DFT results

Ag2Ba2SeTeCl2 in P4mm by HISS+SOC -> average volume per atom 28 A^3/atom
GaAlSrPo4 in I222 by TM -> average volume per atom 34 A^3/atom
ScAlN2 in P4/mmm, at 4 GPa by MACE-MPA-0+D3(BJ) (machine-learned potential) -> average volume per atom 10 A^3/atom
stannic selenide in P63/mmc by r²SCAN+D3(BJ) -> average volume per atom 25 A^3/atom; vs observed: SnSe2 (P-3m1): volume = 25.64 Å³/atom (diffraction)
Al2Ag3Ca in Cmmm by r²SCAN+D3(BJ)-ATM -> average volume per atom 19 A^3/atom
Pd2MnO6 in P-31m by optB86b-vdW+U -> average volume per atom 11 A^3/atom
Ag4PdY in F-43m by MACE-MPA-0 (machine-learned potential) -> average volume per atom 19 A^3/atom
InPdY in P-62m by r²SCAN+D3(BJ) -> average volume per atom 21 A^3/atom